First-principles data

Q: What does PBE0 give for rock-salt CaTe?
A: The computed energy band gap is 3.08 eV.
Experiment gives it an optical gap of 4.1 eV.

Q: What does GW (G0W0 from HSE06) give for Sr2Ca2Bi2S in No. 139 (-3% uniaxial strain parallel to [001])?
A: The computed energy band gap is 1.25 eV.

Q: What does hybrid DFT (HSE06) give for CsKLi2O2 in No. 8 (keeping the CsKIn2O2 lattice)?
A: The computed energy band gap is 2.20 eV.

Q: What does MS-PBEl give for YScV2O8 in No. 82 (ε_biax = +1.5% in the (001) plane, all other strains zero)?
A: The computed energy band gap is 2.73 eV.

Q: What does hybrid DFT (HSE06) give for HfSe2 in No. 14?
A: The computed energy band gap is 1.25 eV.
As measured, HfSe2 (P-3m1) has a band gap of 1.13 eV (n-type).

Q: What does vdW-DF-cx give for YZrP2 in No. 123?
A: The computed energy band gap is 0.00 eV.

Q: What does hybrid DFT (HSE06) give for Ca3PBr3 in No. 221?
A: The computed energy band gap is 2.50 eV.

Q: What does GW (G0W0 from r2SCAN) give for FeRu3Ga12 in No. 38 (+2.4% biaxial strain parallel to (001))?
A: The computed energy band gap is 0.49 eV.